{"formula": "intermetallic Ti₄NiZn", "sg": "P4/mmm", "xc": "SevenNet-0 (machine-learned potential)", "remark": "doubtful: it relaxed to a cell whose proportions differ from the given one's by over 8%", "volume [Å³/atom]": 15.5}
{"formula": "strontium zirconium oxide SrZrO₃", "sg": "C2/c", "xc": "DFT (PBEsol)", "volume [Å³/atom]": 15.3, "measured": "SrZrO3 (Pnma): volume 13.79 Å³/atom (diffraction)"}